Calculated properties

zinc-blende InSb (F-43m)
functional: MACE-MPA-0 (machine-learned potential)
volume: 36 Å³/atom
measured: volume = 33.98 Å³/atom (diffraction)

Nb2CoIr5 (I4/mmm)
functional: DFT-HSE06
density of states within about 0.4 eV of the Fermi level: 0.281 states/eV per atom
energy of mixing from NbIr3 and NbCo3 in the Pm-3m structure: 11.93 meV/atom

monoclinic Sr3CaRh8 (Cm)
functional: DFT-PBEsol
remark: doubtful: the average over energy may be far from the value at the Fermi level itself, and can even change the other way
density of states within about 0.4 eV of the Fermi level: 1.169 states/eV per atom

hexagonal HfPo (P63/mmc)
functional: MS-PBEl
density of states within about 0.4 eV of the Fermi level: 0.428 states/eV per atom

trigonal Pt3S2Se2Te2 (P3m1), nitrogen substituting for sulfur (site 2 of 2), 1 out of 8
functional: HSE06+D3(BJ)
remark: doubtful: it includes the strain energy of another functional's geometry
substitution energy: 3.7 eV

BaNiRuGe2 (I-4m2), (100) surface, 4.0 Å film
functional: HSE03
remark: doubtful: it includes the strain energy of another functional's geometry
surface energy: 1.2 J/m2

tetragonal Ti3Cu4 (I4/mmm)
functional: DFT-r2SCAN
lattice constant a: 3.114 Å
lattice constant c: 19.79 Å
measured: a = 3.13, c = 19.94 Å (tetragonal)

hexagonal Cs6AgAuO2 (P-6m2)
functional: vdW-DF-cx
mean electron mass: 0.45 m_e

Sb2SeTe2 (P2/m)
functional: rVV10
shear modulus (Hill average): 20.13 GPa
Young's modulus (Hill average): 50.69 GPa
Poisson's ratio (Hill average): 0.259

monoclinic Sr2In2Bi2As (C2/m), antimony substituting for bismuth, 1 out of 8
functional: DFT-PBEsol
density of states within about 0.4 eV of the Fermi level: 0.339 states/eV per atom

tetragonal Y2NbVSe8 (I-4)
functional: DFT-r2SCAN
mean electron mass: 1.32 m_e

rhombohedral SnGe14Si (R3m), neutral germanium vacancy (site 9 of 14), supercell of 48 atoms
functional: revTPSS
remark: doubtful
net spin moment of the cell: 0.000 μB

hexagonal Ti4C2PSe (P-6m2), neutral phosphorus on the selenium site, 32-atom supercell, referenced to the pure elements
functional: PET-MAD-S 1.6 (machine-learned potential)
defect formation energy: 0.2 eV

monoclinic Hf2VTe6 (C2/m), free-standing 2D crystal, 1-layer-thick film
functional: HSE06+D3(BJ)
net moment: 0.2 μB/atom

PtPd2Te6, film, in (11-20) orientation,, ~10 Å thick ({10-10} of the parent hexagonal lattice)
functional: DFT-r2SCAN
density of states within about 0.2 eV of the Fermi level: 0.245 states/eV per atom

monoclinic InGa4As5 (Cm)
functional: DFT-PBEsol
volume: 24 Å³/atom

trigonal Ir2Rh7 (P-31m)
functional: DFT-PBEsol
density of states within about 0.4 eV of the Fermi level: 1.237 states/eV per atom

orthorhombic V3GaN (Cmcm), neutral gallium on the vanadium site (site 2 of 2), 30-atom supercell, referenced to the pure elements
functional: r2SCAN+SOC
defect formation energy: 2.2 eV

Ag3PSe4 (Pmn21), Pd substituting for P, 1 in 4
functional: DFT-HSE06
remark: doubtful: it includes the strain energy of another functional's geometry
substitution energy: 2.0 eV

TeAsCl (Cmc21)
functional: HSE06+D3
calculated band gap: 1.8 eV

Pb4SnS4Te (R3m), (11-20) surface, 4.2 Å film
functional: DFT (LDA)
remark: doubtful: it includes the strain energy of another functional's geometry
surface energy: 0.4 J/m2

RbCrVCl6 (P312), (11-20) surface, 6.2 Å film
functional: DFT (LDA)
remark: doubtful: it includes the strain energy of another functional's geometry
surface energy: 0.4 J/m2

monoclinic CoNiSi2 (P21), (100)-oriented surface, slab thickness = 13.2 Å
functional: DFT-r2SCAN
surface energy: 1.9 J/m2

In4S2Se3Te, neutral selenium vacancy (site 2 of 3) in a sheet, supercell of 20 atoms
functional: PBEsol+D3
remark: doubtful
electron affinity: 5.3 eV

Sn3GeSSe7 (P3m1), Te substituting for Se (site 7 of 7), 1 in 28
functional: DFT (LDA)
calculated gap between filled and empty levels: 0.044 eV

tetragonal Hf2GeAs3 (P-4m2), neutral germanium on the arsenic site (8-fold site), 24-atom supercell, referenced to the pure elements
functional: PET-OMat-S (machine-learned potential)
defect formation energy: 0.4 eV

monoclinic BaScAuSe3 (P21/m)
functional: PET-MAD-S 1.6 (machine-learned potential)
shear modulus (Hill average): 25.05 GPa
Young's modulus (Hill average): 64.02 GPa
highest zone-centre vibration of the computed cell: 249.7 cm⁻¹
Poisson's ratio (Hill average): 0.278
longitudinal speed of sound in a polycrystal: 3.522 km/s
transverse speed of sound in a polycrystal: 1.954 km/s

triclinic Ca3Pt4Zn7 (P-1), lanthanum substituting for calcium (18-fold site), 1 out of 6
functional: DFT-PBEsol
substitution energy: -0.7 eV

hexagonal BaMg3 (P63/mmc), (10-11)-oriented surface, slab thickness = 8.2 Å
functional: PET-MAD-S 1.6 (machine-learned potential)
remark: doubtful: the cell, or its vacuum, may be too small for this result
surface energy: 0.5 J/m2

monoclinic Ti2Mo6CN3 (C2), neutral molybdenum on the titanium site, 36-atom supercell, referenced to the pure elements
functional: DFT-PBEsol
defect formation energy: 1.3 eV

hexagonal CsSnSb (P63mc), (11-20)-oriented surface, slab thickness = 6.7 Å
functional: DFT-HSE06
ionization energy: 3.1 eV

monoclinic Y4PdNi (C2/c), (001)-oriented surface, slab thickness = 10.2 Å
functional: DFT-PBEsol
work function: 3.1 eV